Computed values

orthorhombic ZnCu5Pt2 (Pbam) was studied in DFT (r2SCAN), where its mean atomic volume equals 13 A^3/atom.

KNa2PuO5 (Immm) was studied in r2SCAN+U, where its mean atomic volume equals 15 A^3/atom.

Within r2SCAN+rVV10, orthorhombic BaSb2S4 (Cmcm) is found to have a mean atomic volume of 26 A^3/atom. Measurements on BaSb2S4 (P21/c) find a volume of 26.58 Å³/atom (diffraction).

Within r2SCAN+rVV10, rhombohedral Zn2YCsCl8 (R-3) is found to have a mean atomic volume of 27 A^3/atom.

Within DFT (r2SCAN), monoclinic FeSc2C2 (C2/m) is found to have a mean atomic volume of 13 A^3/atom.

Ba5Mg (C2/m) was studied in DFT (r2SCAN), where its mean atomic volume equals 59 A^3/atom.

monoclinic NpNa2O2F4 (C2/m) was studied in DFT (r2SCAN), where its mean atomic volume equals 14 A^3/atom.

rhombohedral NbCe4O10 (R-3m) was studied in r2SCAN+U, where its mean atomic volume equals 13 A^3/atom.